Simulation summary

Within PBEsol, Ru$_{2}$CoNi in R$\bar{3}$m, rhombohedral (-1.2% biaxial strain in the (11-20) plane) is found to have a N(E) within ~0.2 eV of E$_{F}$ of 1.272 states/eV per atom, a mean magnitude of the group velocity on the Fermi surface of 3.562 10⁵ m/s, a spin polarization ratio near the Fermi energy of -2.85 %, a highest spin moment of any atom of 0.922 Bohr magnetons, an E(ε) − E(0) of 6.553 meV atom⁻¹ and an average in-plane normal stress (+ tensile, − compressive) of -7.113 GPa. wurtzite InP in P63mc was studied in SevenNet-0 (machine-learned potential), where its atomic volume equals 26.4 Å³/atom. In experiments on InP (F-43m), the volume is 25.41 Å³/atom (diffraction). A 2D sheet of ordered InTe$_{0.5}$Se$_{0.25}$S$_{0.25}$ was studied in r2SCAN (remark: doubtful), where its electron affinity χ equals 4.03 eV. ordered W$_{0.75}$Mo$_{0.25}$S$_{0.5}$Se$_{1.5}$ in P3m1, trigonal (+2.4% uniaxial strain along [11-20]) was studied in rev-vdW-DF2, where its calculated E$_{g}$ equals 0.58 eV. In2AlN3 in Cmc21 (at 10 GPa) was studied in SevenNet-0 (machine-learned potential), where its atomic volume equals 13.2 Å³/atom. Within LDA, SnGe in F-43m (at 3 GPa) is found to have a N(E$_{F}$) of 0.016 states/eV per atom. Ba$_{3}$Pb$_{2}$O$_{7}$ in I4/mmm, tetragonal was studied in PBEsol, where its calculated density equals 7.755 g/cm³, its average nearest-neighbour interatomic distance equals 2.289 Å, its a-axis length equals 4.304 Å, its length of lattice vector c equals 21.70 Å and its ⟨d⟩ from the Pb site to its 6 NNs equals 2.151 Å. honeycomb sodium iridate (+1.2% uniaxial strain along [010]) was studied in PBEsol, where its net magnetic moment μ equals 0.16 μB per atom. Within LDA, NbW$_{2}$CN$_{2}$ in P$\bar{6}$m2, hexagonal is found to have a N(E) within ~0.2 eV of E$_{F}$ of 0.292 states/eV per atom. CaZn2N2 in P-3m1 was studied in LDA, where its calculated minimum direct energy gap equals 0.634 eV. As measured, it has a band gap of 1.92 eV (trigonal, isostructural to CaMg2N2, ceramic, 300 K, photoluminescence). MgSnO2 in P3m1 was studied in vdW-DF-cx, where its formation enthalpy equals -1.81 eV per atom. B1 cadmium telluride was studied in PW91+SOC, where its N(E) within ~0.2 eV of E$_{F}$ equals 0.476 states/eV per atom and its mean magnitude of the group velocity on the Fermi surface equals 4.833 10⁵ m/s. Within PBE, InNbS$_{4}$ in Cmmm, orthorhombic (at 8 GPa) is found to have a longest In–neighbour distance in the first coordination sphere of 2.481 Å and a volumetric change of -9.613 %. Within PBEsol, ordered CoW$_{0.5}$Mo$_{0.5}$O$_{4}$ in P2, monoclinic (remark: doubtful: it includes the strain energy of another functional's geometry) is found to have a formation enthalpy of -1.64 eV per atom. Within LDA, Cd$_{2}$BeSe$_{3}$ in P3m1, trigonal is found to have an average electron effective mass of 0.10 mₑ. Within PBE, NiCoZnSi in F$\bar{4}$3m, cubic (at 6 GPa) is found to have a N(E$_{F}$) of 0.697 states/eV per atom and a mean magnitude of the group velocity on the Fermi surface of 4.552 10⁵ m/s.